Calculated properties

When Li in Im-3m is calculated with r²SCAN, the bare conduction-electron plasma energy Ep is 6.96 eV, the first (lowest) plasmon energy is 7.29 eV, the localised surface plasmon Q factor (−ε1/ε2) for 633 nm light is 17, the solar absorptivity of the opaque material is 3 %, the visible transmittance T_vis at a film thickness of 10 nm is 75 % and the mean interband ε″ (800–2500 nm) is 0.00. Experiment gives Li (Im-3m) a plasma energy of 6.4 eV (by fitting optical data).
When RuSn2 in I4/mcm is calculated with r²SCAN, the modulus of rigidity is 68.3 GPa, the modulus of elasticity in tension is 175 GPa, the Poisson's ratio (μ) is 0.28, the mass per unit volume is 9.57 g/cm³, the incompressibility K is 133 GPa and the universal anisotropic index is 0.01.